| formula | space group | system | method | result | experiment |
|---|---|---|---|---|---|
| LaBi3S6 | P21/m | - | G0W0 with spin-orbit coupling | calculated band gap 1.4 eV | - |
| BaMn2As2 | I4/mmm | - | r2SCAN | volume 23 Å³ per atom | - |
| La3Cu4Ge4 | Immm, orthorhombic | - | r²SCAN+rVV10 | density 7.43 g/cm³; cohesive energy 4.78 eV/atom; states at Fermi level 0.272 per eV per atom | - |
| LaB6 | Pm-3m | (111) surface | r2SCAN | work function 3.8 eV | work function 2.8 eV (single crystal, (111) face, 300 K, field-emission retarding potential) |
| Ag3AuS2 | R-3m, rhombohedral | - | DD-r²SCANH with spin-orbit coupling | excess of the least direct gap over the band gap by DD-r2SCANH 0.00 eV | - |
| Lu6In5AlO18 | Cm, monoclinic | - | r²SCANh | energy of formation -3.0 eV per atom | - |
| sulvanite-type Cu3TaSe4 | P-43m, cubic | - | r²SCAN+rVV10 | volume 22 Å³ per atom | - |
| HfSnO4 | Cmmm | - | r2SCAN | energy of a vacancy of O in a face 3.29 eV | - |